Simulation summary

When the Mn-Fe-Ni compound MnFe2Ni9 (P4/mmm, tetragonal) (+2.25% biaxial strain in the (001) plane) is calculated with DFT-PBEsol, the net magnetization is 1.21 μB per atom. When the Be-Ti compound BeTi (Pm-3m, cubic) is calculated with DFT-PBEsol, the crystallographic density Dx is 3.854 g/cc, the mean NN distance is 2.516 angstrom, the a-axis length is 2.905 angstrom and the mean distance d_avg of the 8 nearest atoms from the Ti site is 2.516 angstrom. Experimentally, it has a = 2.94 Å (B2, CsCl type, metastable phase, approximate stoichiometry). When YGaAl6N8 (yttrium gallium aluminum nitride) (Pm, monoclinic) is calculated with PET-OMAD-S (machine-learned potential), the lowest zone-centre optic mode frequency (negative when imaginary) is 87.93 cm-1. We ran PET-OMat-S (machine-learned potential) on beta-SbO2 (C2/c, monoclinic) (+1.6% uniaxial strain along [001]) and found that its cell volume per atom is 13.6 Å3/atom. When unstrained SbO2 (C2/c) is measured, the volume is 12.66 Å³/atom (diffraction).